* MoAlB MAB phase: DFT (r2SCAN) mean atomic volume 11.6 Å³/atom; vs experiment: volume = 11.61 Å³/atom (diffraction)
* cubic indium digermanate: r2SCAN+rVV10 mean atomic volume 10.4 Å³/atom; vs experiment: In2Ge2O7 (C2/m): volume = 12.73 Å³/atom (300 K, diffraction)
* AgSb3P12 (Pnma, No. 62): DFT (r2SCAN) mean atomic volume 24.3 Å³/atom
* CrGeTe2 (P4/mmm, No. 123): hybrid DFT (HSE06) mean atomic volume 24.8 Å³/atom